First-principles data

Measurements on unstrained ZnSe (F-43m) find a volume of 22.76 Å³/atom (diffraction). Calculations on ZnSe (zinc(II) selenide) (space group P3m1) ((0001) biaxial strain, ε = +2%) with PET-OMAD-S (machine-learned potential) yield an average volume per atom of 23 Å³/atom.
With r2SCAN0, we obtain for NaLi2YP2 (space group P-3m1) an average volume per atom of 17 Å³/atom.
Calculations on ordered Cd0.75Zn0.25Te0.75S0.25 (space group Pmm2) (+2% uniaxial strain parallel to [001]) with Stillinger-Weber (force field) yield an average volume per atom of 30 Å³/atom.
Calculations on ordered GaBr2I0.5Cl0.5 (space group Cm) with MACE-MPA-0+D3(BJ) (machine-learned potential) yield an average volume per atom of 29 Å³/atom.
Calculations on BaSrNCl (space group R3m) with r2SCAN yield an average volume per atom of 25 Å³/atom.
Calculations on C2Y3 (space group R-3m) with HSE06+D3(BJ) yield an average volume per atom of 20 Å³/atom.
With r2SCAN+D3(BJ), we obtain for GaIn2La3 (space group P-3m1) an average volume per atom of 29 Å³/atom.
Calculations on H2TeZr (space group R3m) with HSE06 yield an average volume per atom of 14 Å³/atom.